Calculated properties

crystal	space group	case	functional	remark	bulk modulus [GPa]	expt.
fcc In	-	-	LDA	-	51	In (I4/mmm): bulk modulus 41.1 GPa (300 K)
K2GeBr6	Fm-3m	-	PET-OMat-S (machine-learned potential)	-	12	-
Sr3AsCl3	Pm-3m, No. 221	-	PBEsol	-	35	-
TiVGa5	Pmc21, No. 26	-	PET-OMAD-S (machine-learned potential)	-	104	-
B1 HfC	-	-	PBE	-	242	bulk modulus 241 GPa (298 K)
W3MoC4	Imm2, No. 44	-	MACE-MPA-0 (machine-learned potential)	-	459	-
full-Heusler LiPd2Ge	-	-	r2SCAN	-	135	-
ScGaAlN3	P3m1	-	PET-MAD-S 1.6 (machine-learned potential)	-	237	-
CdZnO2	P-6m2, No. 187	-	MACE-MPA-0 (machine-learned potential)	-	117	-
VNbN2	Pmm2	-	PET-OMAD-S (machine-learned potential)	-	305	-
InGa2P3	P3m1, No. 156	in the InGa2As3 lattice	PET-MAD-S 1.6 (machine-learned potential)	-	45	-
MnSn3Te4	Pm-3m, No. 221	-	PBE	not the ground state	43	-
Cd7Se2Te5	R3m, No. 160	-	Stillinger-Weber (force field)	-	46	-
LuTaO4	I-4m2, No. 119	-	PBEsol	-	180	-
half-Heusler ZrPtSn	-	-	MACE-MPA-0+D3(BJ) (machine-learned potential)	-	149	-
Zn6S4SeTe	P3m1, No. 156	-	Stillinger-Weber (force field)	-	100	-
HfTiTaN3	P3m1, No. 156	-	PET-MAD-S 1.6 (machine-learned potential)	-	239	-
AuSbTe2	P3m1	-	SevenNet-0 (machine-learned potential)	-	36	-
trigonal Se	-	-	AM05	-	20	bulk modulus 9.1 GPa (hexagonal, 298 K)
Sn3SiC4	P-43m, No. 215	-	SevenNet-l3i5 (machine-learned potential)	-	133	-
fcc Cu	-	-	PBEsol	-	170	bulk modulus 139 GPa (single crystal, from elastic constants)
Fe7PtPd6	P4/mmm	-	SevenNet-l3i5 (machine-learned potential)	-	157	-
Ni	Fm-3m	-	LDA	-	254	bulk modulus 186 GPa
galena (PbS)	Fm-3m	-	vdW-DF-cx	-	58	bulk modulus 52.9 GPa